SevenNet-l3i5 (machine-learned potential) predicts that lanthanum gallate (LaGaO$_{3}$) (space group Imma) has an energy of formation of -2.7 eV per atom.
DFT-PBE gives GaIn$_{2}$Sb$_{3}$ (space group Cc) an energy of formation of -0.1 eV per atom.
DFT-PBE predicts that FeCo (space group R$\bar{3}$m) (remark: doubtful: it includes the strain energy of another functional's geometry) has an energy of formation of 0.1 eV per atom.
PBE+D3(BJ) predicts that W$_{2}$S$_{3}$Se (space group P3m1) has an energy of formation of -0.8 eV per atom.
PBE+U predicts that NiCu$_{3}$K$_{4}$F$_{12}$ (space group Im$\bar{3}$m) has an energy of formation of -2.4 eV per atom.
r²SCAN+D3(BJ) predicts that SnHgF$_{6}$ (space group P4/mmm) has an energy of formation of -2.1 eV per atom.
rev-vdW-DF2 gives InAl$_{2}$N$_{3}$ (space group Immm) (remark: doubtful: it includes the strain energy of another functional's geometry) an energy of formation of -0.7 eV per atom.
MACE-MPA-0 (machine-learned potential) predicts that YScTa2O8 (space group P2) has an energy of formation of -3.4 eV per atom.
DFT-PBEsol predicts that CoNiSi (space group Pnma) has an energy of formation of -0.6 eV per atom.
MACE-MPA-0 (machine-learned potential) gives Mo$_{2}$Ti (space group P$\bar{3}$m1) an energy of formation of -0.1 eV per atom.
PBE+U predicts that magnesium manganese silicate olivine has an energy of formation of -2.9 eV per atom.
PET-MAD-S 1.6 (machine-learned potential) gives Al$_{3}$Ga$_{2}$InN$_{6}$ (space group Cm) an energy of formation of -1.0 eV per atom.
PW91 gives NiPt$_{3}$GeSi$_{3}$ (space group Pm) an energy of formation of -0.5 eV per atom.
BLYP gives HfRuTi2O8 (space group P422) (remark: doubtful: it includes the strain energy of another functional's geometry) an energy of formation of -2.6 eV per atom.
PBE+D3(BJ) gives Bi2Se2ICl (space group Pmn21) an energy of formation of -0.6 eV per atom.
DFT-PBEsol gives NaBSe2 (space group P3m1) (remark: doubtful: it includes the strain energy of another functional's geometry) an energy of formation of -0.1 eV per atom.
DFT-PBEsol gives Pd2AuAgZn2 (space group P-6m2) (remark: doubtful: it includes the strain energy of another functional's geometry) an energy of formation of -0.3 eV per atom.
RPBE+D3 gives HgClI (space group P$\bar{4}$m2) (remark: doubtful: it includes the strain energy of another functional's geometry) an energy of formation of -0.4 eV per atom.
DFT (r2SCAN) gives HfRbCsI$_{6}$ (space group F$\bar{4}$3m) (remark: doubtful: it includes the strain energy of another functional's geometry) an energy of formation of -1.6 eV per atom.
RPBE+D3 predicts that In$_{2}$PAs (space group Cm) (remark: doubtful: it includes the strain energy of another functional's geometry) has an energy of formation of -0.3 eV per atom.
DFT (r2SCAN) predicts that Cs2Pb2Cl5Br (space group Cmmm) (remark: doubtful: it includes the strain energy of another functional's geometry) has an energy of formation of -1.7 eV per atom.
Experimentally, SrSi2 (I41/amd) has a formation enthalpy of -120.9 kJ/mol (298 K, Knudsen effusion mass spectrometry and weight loss). DFT-PBE gives SrSi2 (space group P4332) an energy of formation of -0.4 eV per atom.
PW91 predicts that GaAlN2 (space group P2/m) (remark: doubtful: it includes the strain energy of another functional's geometry) has an energy of formation of -0.8 eV per atom.
PET-MAD-S 1.6 (machine-learned potential) gives Zr3NbMo2N6 (space group Cm) an energy of formation of -1.2 eV per atom.
TPSS predicts that Al$_{2}$In$_{2}$As$_{3}$Sb (space group Pm) has an energy of formation of -0.3 eV per atom.
PBEsol+D3(BJ) gives B$_{2}$NP (space group Cm) an energy of formation of -0.4 eV per atom.
PBE+D3(BJ) predicts that InAu$_{4}$ (space group P$\bar{6}$m2) (remark: doubtful: it includes the strain energy of another functional's geometry) has an energy of formation of 0.0 eV per atom.
SevenNet-l3i5 (machine-learned potential) predicts that BiLi$_{2}$SbO$_{4}$ (space group Pmma) has an energy of formation of -1.4 eV per atom.
PBE+D3(BJ) predicts that Na$_{6}$O$_{2}$BrI (space group P4/mmm) has an energy of formation of -1.5 eV per atom.
DFT (LDA) gives ZrHf$_{4}$Se$_{10}$ (space group P$\bar{3}$m1) (remark: doubtful: it includes the strain energy of another functional's geometry) an energy of formation of -1.3 eV per atom.
DFT-PBEsol gives ScAlN2 (space group P3m1) an energy of formation of -1.5 eV per atom.
optB88-vdW gives WTiC (space group P3m1) (remark: doubtful: it includes the strain energy of another functional's geometry) an energy of formation of -0.5 eV per atom.